Calculated properties

PET-MAD-S 1.6 (machine-learned potential) run on CsO (Immm), at 1 GPa finished: cell volume per atom = 25.3 A^3/atom [experimental value: CsO (Immm) at ambient pressure: volume 26.11 Å³/atom (diffraction)]
PBEsol run on Mn3Fe3Ni4 (P4/mmm), +2.4% uniaxial strain along [110] (remark: doubtful) finished: unit cell dimension a = 2.454 Å, unit-cell edge length c = 17.63 Å, mass per unit volume = 8.873 g cm⁻³, avg. NN distance rNN = 2.440 Å, minimum first-shell distance around Fe = 2.412 Å, maximum distance from Fe to its first-shell neighbors = 2.514 Å
PBE+D3(BJ) run on LiAlBr4 (P-4m2) (remark: doubtful) finished: average ε∞ = 5.605, long-wavelength index of refraction (isotropic average) = 2.368
PBE+D3(BJ) run on Mo3VS4Se4 (P3m1) finished: magnetic moment per atom = 0.07 μ_B/atom
PBE run on BaY2Zr (P-6m2) finished: N(E) within ~0.2 eV of EF = 1.345 states/eV per atom
PBE run on WZr4C5 (R-3m), on the lattice of WTi4C5 finished: avg. NN distance rNN = 2.159 Å, average distance from the Zr site to its 6 nearest neighbors = 2.188 Å
LDA (VWN) run on Al5YN6 (P4/mmm) finished: computed lowest direct bandgap = 0.454 eV
HSE06 run on ordered In0.75Ga0.25N (Cm) finished: computed lowest direct bandgap = 1.174 eV